| Formula | Symmetry | Case | Functional | V/N [Å³ per atom] | expt. |
|---|---|---|---|---|---|
| rhombohedral AlBNAs | R3m, rhombohedral | - | GGA-PBEsol | 12.4 | - |
| 3C-SiC | F4̄3m, cubic | uniaxial [110] strain of +2.4% | GGA-PBEsol | 10.6 | unstrained SiC (F-43m): volume = 10.35 Å³/atom (diffraction) |
| rhombohedral W₃Ta₂ | R3̄m, rhombohedral | - | EAM (force field) | 16.6 | - |
| tetragonal LiGaO₂ | I4₁/amd, tetragonal | - | MACE-MPA-0 (machine-learned potential) | 9.0 | LiGaO2 (Pna21): volume = 10.75 Å³/atom (diffraction) |
| AlSb | F-43m | -3% uniaxial strain along [110] | MACE-MPA-0 (machine-learned potential) | 29.5 | unstrained AlSb (F-43m): volume = 28.86 Å³/atom (diffraction) |
| α-quartz SiO₂ | P3₁21, trigonal | pressurized to 2 GPa | non-SCC DFTB (tight binding) | 11.5 | SiO2 (P3221) at ambient pressure: volume = 12.55 Å³/atom (diffraction) |
| V₂AlC MAX phase | - | pressurized to 12 GPa | GGA-PBEsol | 11.0 | - |
| trigonal InAl₂As₃ | P3m1, trigonal | - | r²SCAN | 24.7 | - |